Simulation summary

r2SCAN run on Hf2OSi in P63/mmc, +0.5% biaxial strain in the (0001) plane finished: V/N = 15 Å^3/atom
rVV10 run on Br6PdSe2 in P-1, at 3 GPa finished: V/N = 27 Å^3/atom
PET-OMat-S+D3(BJ) (machine-learned potential) run on Al2SSe in Cm finished: V/N = 23 Å^3/atom
r2SCAN run on In3Zr4 in P6/mmm finished: V/N = 22 Å^3/atom
PBEsol run on Al3As4BiIn2 in R3m finished: V/N = 27 Å^3/atom
vdW-DF2 run on Heusler AlCu2Ti finished: V/N = 14 Å^3/atom [experiment: volume 13.66 Å³/atom (diffraction)]
MACE-MPA-0 (machine-learned potential) run on RhSc2Zn in P4/mmm finished: V/N = 18 Å^3/atom
mBEEF run on Al4PtSn in P4/mmm finished: V/N = 20 Å^3/atom
PBEsol run on AsGeLa2Pd2 in P-6m2, at 2 GPa finished: V/N = 22 Å^3/atom
r2SCAN run on MgSe2TeZn2 in P3m1 finished: V/N = 26 Å^3/atom
LDA run on rock-salt GeSe in Fm-3m finished: V/N = 21 Å^3/atom [experiment: GeSe (Pnma): volume 22.57 Å³/atom (diffraction)]
r2SCAN run on CGe3Sn6 in R3m finished: V/N = 27 Å^3/atom